Crystal; Space group; System; Method; Result; experiment
Mg4O16S3Te; P-43m, No. 215; -; PBEsol; volume per atom 21.4 Å^3/atom; -
AsCdGeP; Cc, No. 9; -; PBEsol; "calculated maximum gap around the Fermi energy 0.233 eV; calculated occupied-unoccupied gap 0.233 eV"; -
GeNiTa2(001); P2_1/m, No. 11; 13.1 Å thick film; HSE06; density of states N(E) averaged over approximately EF ± 0.2 eV 0.479 states/eV per atom; -
TaSe2; R-3m; sheet, 2 layers; LDA+SOC; work function φ 4.98 eV; TaSe2 (P63/mmc): work function 5.5 eV (film, 4 layers, in-situ ultraviolet photoemission)